Computed values

Within DFT (LDA), K2PdCl4 (potassium chloropalladite) in P4/mmm, no. 123 (under biaxial strain of +1.5% in the (001) plane) (remark: without LO-TO splitting) is found to have a top optical phonon of 343 cm⁻¹. When unstrained K2PdCl4 (P4/mmm) is measured, the highest zone-centre phonon is 332 cm⁻¹ (powder, far-infrared spectrum). Within DFT-PBE, CrOsHgZn in P4mm, no. 99 (pressure: 8 GPa) is found to have a net moment of 0.77 μB per atom. KTlCl2 in P-3m1 was studied in DFT-PBE, where its calculated band gap equals 3.69 eV. cubic germanium(II) telluride in Fm-3m, no. 225 was studied in PET-OMat-S (machine-learned potential), where its volume equals 27.0 Å³ per atom. When GeTe (Fm-3m) is measured, the volume is 27.27 Å³/atom (diffraction). Within DFT-PBEsol, Cu3Au-type Au3Li (remark: doubtful) is found to have a density of states within about 0.2 eV of the Fermi level of 0.249 states/eV per atom and a mean Fermi velocity of 8.098 10⁵ m/s. monoclinic hafnium(IV) oxide in P21/c, no. 14 was studied in DFT-r2SCAN, where its energy of formation equals -3.93 eV per atom. When it is measured, the formation enthalpy is -1145 kJ/mol (298 K, Barin thermochemical tables). Pb3SnSe4 in P4/mmm, no. 123 (uniaxial strain ∥ [110]: +1.6%) was studied in PET-OMat-S (machine-learned potential), where its volume equals 29.9 Å³ per atom. Within DFT-PBE, Sn2Ge2SeTe3 in Cm (+0.75% uniaxial strain along [001]) is found to have a volume of 29.7 Å³ per atom. Within DFT (LDA), B2 AlRu in Pm-3m (-3% uniaxial strain along [111]) is found to have a lowest optical phonon at the zone centre (negative if imaginary) of 311.3 cm⁻¹. Rb2AgInCl6 double perovskite in Fm-3m, no. 225 was studied in DFT-r2SCAN, where its mean electron mass equals 0.30 electron masses. Within DFT-PBEsol, CuPt-ordered Ga2PAs in R3m is found to have a density of 4.773 g/cm³ and a mean distance to the nearest neighbour of 2.379 Å. Within PBE+D4, gray selenium (Se) is found to have a calculated smallest direct gap of 0.482 eV. In experiments on it, the smallest direct gap is 1.95 eV (at an unstated temperature).